Calculated properties

HSE run on Mg2Cd3Se3Te2 in R3m, -3.6% uniaxial strain along [0001] finished: avg. transverse strain εT = 1.069 %
B3PW91 run on Si2N2O in Cmc21 finished: theoretical bandgap energy = 7.01 eV
BEEF-vdW run on hcp nickel finished: cell volume per atom = 11.1 Å³ per atom [measured: Ni (Fm-3m): volume = 10.94 Å³/atom (diffraction)]
EV93 run on AlHgKS₄Zn in C2, monoclinic finished: electron effective mass m* = 0.29 m₀
PET-MAD-S 1.6 (machine-learned potential) run on Ru₂SiV in P4/mmm, tetragonal finished: bulk modulus B0 = 228 GPa
HSE run on AgCuGeTe₄Zn in I4̄, tetragonal (remark: doubtful) finished: theoretical lowest direct band-gap energy E_dir = 0.420 eV
PBEsol+U run on GeO₄Ti in F4̄3m, cubic (remark: doubtful: the cell and its end members may not have kept one structure) finished: ΔH_mix relative to TiO₂ (Fd3̄m) and GeO₂ (Fd3̄m) = -57.70 meV atom⁻¹
SevenNet-0 (machine-learned potential) run on TiNbO4 in I-4m2, +1% uniaxial strain along [001] finished: E_strain = 0.312 meV atom⁻¹, stress along the uniaxial loading direction (positive for tension) = 0.811 GPa
GGA-PBEsol run on AlCu₈ in I4/mmm, tetragonal finished: cell volume per atom = 11.6 Å³ per atom
DD-PBE0 run on La₄N₂S₃ in C2/c, monoclinic, +3% uniaxial strain along [010], other dimensions held finished: theoretical bandgap energy = 2.79 eV
GGA-PBEsol run on rubidium cadmium trichloride in P6₃/mmc, hexagonal (remark: doubtful: the cell is unstable against strain in DFT) finished: elastic modulus C11 = 28.42 GPa, elastic modulus C12 = 10.72 GPa, elastic modulus C13 = 6.93 GPa, elastic modulus C33 = 36.10 GPa, elastic modulus C44 = -5.47 GPa
PET-OMAD-S (machine-learned potential) run on InAlP2 in P-4m2 (remark: without LO-TO splitting) finished: highest Γ-point phonon frequency = 422 1/cm
PET-MAD-S 1.6 (machine-learned potential) run on AgCl₆NaSn₂ in R3, rhombohedral (remark: without LO-TO splitting) finished: highest Γ-point phonon frequency = 261 1/cm
GGA-PBEsol run on F₂Rb in I4/mmm, tetragonal, on the lattice of CsF2 (remark: without LO-TO splitting) finished: highest Γ-point phonon frequency = 431 1/cm
r²SCAN run on lutetium orthoaluminate in R3̄c, rhombohedral finished: E_f = -3.56 eV/atom
DFT-LDA run on Al₂As₃In₃N₂ in R3m, rhombohedral finished: D(E) averaged from about 0.2 eV below to about 0.2 eV above EF = 0.076 states/eV per atom
GGA-PBEsol run on ScAuTe2 in R3m finished: cell volume per atom = 28.1 Å³ per atom
r²SCAN+SOC run on Co₄Ga₆NiPt in I4/mmm, tetragonal, at 10 GPa finished: D(E) averaged from about 0.4 eV below to about 0.4 eV above EF = 0.353 states/eV per atom
HSE run on Al₃Ni₅ in Im3̄m, cubic finished: E_f = -0.53 eV/atom
HSE run on FeGePtRh in F4̄3m, cubic (remark: doubtful: the run may have ended in a false, metastable or unconverged electronic or spin state; without LO-TO splitting) finished: highest Γ-point phonon frequency = 217 1/cm
r²SCAN run on cadmium metaphosphate in P3̄1m, trigonal finished: D_calc = 5.130 g cm⁻³, average nearest-neighbour interatomic distance = 1.769 angstrom, unit cell dimension a = 4.529 angstrom, lattice parameter c = 4.928 angstrom, average of the 6 shortest interatomic distances from the Cd site = 2.296 angstrom [measured: CdP2O6 (orthorhombic, P212121): density = 3.88 g/cm³ (X-ray diffraction)]
r²SCAN run on wurtzite MgO in P63mc finished: mean phonon thermal conductivity κph at a temperature of 300 K = 111.2 W/(m·K), in-plane (⊥ c) lattice thermal conductivity at 300 K = 102.9 W/(m·K), lattice thermal conductivity parallel to c (300 K) = 127.9 W/(m·K), lattice thermal conductivity (κxx + κyy + κzz)/3 at 300 K with one isotope per element = 123.8 W/(m·K) [measured: MgO (Fm-3m): thermal conductivity = 36 W/(m K) (filler material), thermal conductivity = 38 W/(m K) (polycrystal, 311 K, spectroscopically pure); MgO (cubic, Fm-3m): thermal conductivity = 37.7 W/(m K) (311 K)]
vdW-DF3-opt1 run on Mg4S2SeTe in Pm finished: cell volume per atom = 25.8 Å³ per atom
r²SCAN run on KNaCu2Se2 in P-3m1 finished: electron effective mass m* = 0.11 m₀
r²SCAN+rVV10 run on AuZnZr₂ in Pmm2, orthorhombic (remark: doubtful: it includes the strain energy of another functional's geometry) finished: E_f = -0.39 eV/atom
PET-OMat-S (machine-learned potential) run on Pb4SSe2Te in R3m, -1.5% biaxial strain in the (11-20) plane (remark: without LO-TO splitting) finished: highest Γ-point phonon frequency = 193 1/cm
GGA-PBEsol run on ordered Y₃CdAl₀.₅In₁.₅ in I4mm, tetragonal finished: D(E) averaged from about 0.4 eV below to about 0.4 eV above EF = 0.661 states/eV per atom, VRH shear modulus G = 30.89 GPa, Young's modulus (Voigt–Reuss–Hill average) = 80.08 GPa, elastic modulus C11 = 124.3 GPa, elastic modulus C12 = 12.55 GPa, elastic modulus C13 = 58.61 GPa
r²SCAN run on ordered Mo₀.₅W₁.₅Ta in Amm2, orthorhombic finished: electrical resistivity at 300 K = 4.4 μΩ cm
GGA-PBEsol run on ordered Zn₀.₅Cd₀.₅Te in Pmc2₁, orthorhombic finished: cell volume per atom = 31.0 Å³ per atom
GGA-PBEsol run on CaTi2O4-type magnesium aluminum oxide, +1% uniaxial strain along [001] (remark: without LO-TO splitting) finished: highest Γ-point phonon frequency = 771 1/cm [measured: unstrained MgAl2O4 (cubic spinel, Fd-3m): highest zone-centre phonon = 782 cm⁻¹ (single crystal, Raman spectroscopy)]
LAK run on ordered Mg₀.₇₅Zn₀.₂₅Se in R3̄m, rhombohedral, at 2.5 GPa finished: theoretical lowest direct band-gap energy E_dir = 2.087 eV
HSE run on CdPt₂Si₂ in C2/m, monoclinic finished: frequency of the lowest Γ-point optical mode (negative values denote imaginary frequencies) = 63.48 1/cm